Calculated properties

compound & symmetry & system & method & remark & result & expt. \\
\hline
BaSWO6 & P3 & - & RPA@r²SCAN & doubtful: it includes the strain energy of another functional's geometry & ΔEf -2.18 eV per atom & - \\
TaMoZn₄ & #216 & - & DFT (PBEsol) & without LO-TO splitting & highest Γ-point phonon frequency 360 cm^-1 & - \\
GaB₄N₄Sb & #44 & - & r2SCAN meta-GGA & without LO-TO splitting & highest Γ-point phonon frequency 1105 cm^-1 & - \\
CaNbVO₆ & #8 & - & r2SCAN meta-GGA & - & ΔEf -2.99 eV per atom & - \\
Ni₂In₃ & #164 & +1.6% [11-20] uniaxial strain & M06-SX & - & mean density of states in a window of roughly ±0.2 eV centred on EF 0.241 states/eV per atom & - \\
ordered MgS₀.₂₅Se₀.₇₅ & #221 & - & r2SCAN meta-GGA & - & computed band gap 2.57 eV & - \\
Li₂CdSnTe₄ & #121 & - & PET-OMat-S (machine-learned potential) & without LO-TO splitting & highest Γ-point phonon frequency 309 cm^-1 & - \\
Zr₃Si₄C₇ & #160 & - & SevenNet-0 (machine-learned potential) & without LO-TO splitting & highest Γ-point phonon frequency 841 cm^-1 & - \\
rutile GeO₂ & - & - & PET-OMAD-S (machine-learned potential) & - & mean atomic volume 9.4 Å³/atom & volume = 9.23 Å³/atom (diffraction) \\
BaSnTe & #187 & - & DFT (PBEsol) & - & lowest zone-centre optic mode frequency (negative when imaginary) 26.00 cm^-1 & - \\
Ru5NiAl6 & P4/mmm & - & DFT (PBEsol) & - & mean density of states in a window of roughly ±0.4 eV centred on EF 0.665 states/eV per atom; modulus of rigidity (Hill average) 111.3 GPa; isotropic Young's modulus in the Voigt–Reuss–Hill (VRH) scheme 283.7 GPa; second-order elastic constant C11 324.7 GPa; second-order elastic constant C12 151.9 GPa; second-order elastic constant C13 149.6 GPa & - \\
BaScAgS₂Se & #63 & - & DFT (PBEsol) & - & ΔEf -1.52 eV per atom & - \\
PbGe2F6 & C2/m & - & r2SCAN meta-GGA & without LO-TO splitting & highest Γ-point phonon frequency 538 cm^-1 & - \\
γ-TiCu & P4/nmm & - & r2SCAN meta-GGA & - & lowest zone-centre optic mode frequency (negative when imaginary) 180.5 cm^-1 & - \\
Cs₂ZnSiTe₄ & #121 & - & HSE06 hybrid DFT & - & computed band gap 2.07 eV & - \\
CuSnCl6 & R-3 & - & DFT (PBEsol) & - & net magnetic moment μ 0.12 μB per atom & - \\
B₄CO₄ & #82 & - & HISS & - & bulk modulus B0 284 GPa & - \\
CsB₂NbO₆ & #166 & - & r2SCAN meta-GGA & without LO-TO splitting & highest Γ-point phonon frequency 1215 cm^-1 & - \\
Ba₃Lu₂S₆ & #139 & - & DFT-LDA & - & hole effective mass mh* harmonically averaged over directions 0.649 m_e & - \\
ZrSn2Se6 & P-3m1 & - & r²SCAN+D3(BJ)-ATM & - & hole effective mass mh* harmonically averaged over directions 0.312 m_e & - \\
PdAlO2 & R-3m & - & HSE06 hybrid DFT & - & ΔEf -2.15 eV per atom & - \\
Sc₃In₂Al₂N₇ & #166 & (0001) in-plane biaxial strain of +2% & r²SCAN+rVV10 & - & computed min. direct gap 1.724 eV & - \\
CaPtN & P4/mmm & - & DFT (PBEsol) & - & second-order elastic constant C13 57.95 GPa; second-order elastic constant C33 642.1 GPa; second-order elastic constant C44 31.85 GPa; ħω_p (directional average) 5.658 eV; ωp (basal plane) 1.992 eV; bare c-axis plasma frequency ωp,c 9.386 eV & - \\
KLiCu₂Se₂ & #12 & - & DFT (PBEsol) & - & computed band gap 0.48 eV & - \\